Calculated properties

BiSbSe₂ [P3m1] | PBE+D3(BJ) | E_form: -0.3 eV/atom
RuCoPdNi [Pmmm], -3% biaxial strain in the (001) plane | DFT (PBE) | a-axis length: 3.431 Å | b lattice parameter: 3.661 Å | lattice constant c: 4.000 Å | crystal density: 10.74 g/cc | ⟨d_NN⟩: 2.509 Å | d_min(Ni–first shell): 2.509 Å
B2 CuZr | DFT (PBE) (remark: doubtful) | highest spin moment of any atom: 0.110 Bohr magnetons
Fe₂Mn [I4/mmm] | LAK (remark: doubtful: it relaxed to a cell whose proportions differ from the given one's by over 8%) | near-Fermi-level density of states (DOS, window half-width ≈ 0.2 eV): 0.747 states/eV per atom | average Fermi velocity: 4.094 10⁵ m/s | degree of spin polarisation around E_F: -63.36 % | highest spin moment of any atom: 3.723 Bohr magnetons
Na2Li3Fe5O10 [P-1] | PBE+U | E_form: -1.9 eV/atom
Ba₂Ta₂O₇ [Fd3̄m] | DFT (PBE) | average electron effective mass: 0.80 m_e
alpha-boron suboxide, -1.5% uniaxial strain along [0001] | SCAN | volume per atom: 7 Å³/atom; vs experiment: unstrained B6O (R-3m): volume 7.37 Å³/atom (diffraction)
ordered Sn₀.₅Ge₀.₅ [P6₃mc], +2.4% biaxial strain in the (11-20) plane | SCAN | volume per atom: 30 Å³/atom
ordered HgS₀.₅Te₀.₅ [P3m1], +2% uniaxial strain along [0001], other dimensions held | PET-OMat-S (machine-learned potential) | lowest optical-branch frequency at the BZ center (negative for an imaginary mode): 22.68 cm^-1
Ga₃AsSb₂ [Imm2], +5.4% shear strain between [010] and [001] | DFT (r2SCAN) | ⟨d_NN⟩: 2.520 Å | d_min(Ga–first shell): 2.437 Å | longest Ga–neighbour distance in the first coordination sphere: 2.687 Å
wurtzite beryllium oxide, +0.8% uniaxial strain along [0001] | DFT (PBE) | calculated direct band gap: 7.623 eV; vs experiment: unstrained BeO (P63mc): band gap 10.4 eV
ScY₂AlO₆ [R3] | DFT (r2SCAN) | calculated direct band gap: 5.290 eV
tetragonal tungsten disilicide [I4/mmm] | DFT (PBEsol) | volume per atom: 13 Å³/atom; vs experiment: volume 13.48 Å³/atom (diffraction)
IrCo2Ni [R-3m] | revPBE (remark: not the ground state) | near-Fermi-level density of states (DOS, window half-width ≈ 0.2 eV): 1.365 states/eV per atom | average Fermi velocity: 2.751 10⁵ m/s | degree of spin polarisation around E_F: -50.31 % | highest spin moment of any atom: 1.796 Bohr magnetons
niobium digermanide (NbGe₂) [I4/mmm] | PET-OMAD-S (machine-learned potential) | C44: 123.5 GPa | Poisson's ratio (Voigt–Reuss–Hill average): 0.221 | isotropic aggregate V_P: 5.660 km/s | S-wave velocity of the polycrystalline material: 3.387 km/s | elastic-constant Debye temperature T_D: 443.1 K
Na2In2S3 [C2/m], +1.6% biaxial strain in the (010) plane, other dimensions held | PBE0@PBE | calculated direct band gap: 2.721 eV